Calculated properties

cubic cobalt aluminide (P2_13)
functional: PET-OMat-S (machine-learned potential)
energy of formation: -0.42 eV/atom
lab value: CoAl (Pm-3m): formation enthalpy = -110 kJ/mol (thermochemical measurement)

orthorhombic Nb2ScB4 (Immm)
functional: PBEsol
energy of formation: -0.87 eV/atom

trigonal Al2Ga2NP3 (11-20) (P3m1), 7.3-Å-thick slab
functional: PBEsol+D3
ionization energy: 5.37 eV

hexagonal BiCa (10-10) (P6_3/mmc), 8.4-Å-thick slab
functional: r2SCAN
remark: doubtful
work function: 2.88 eV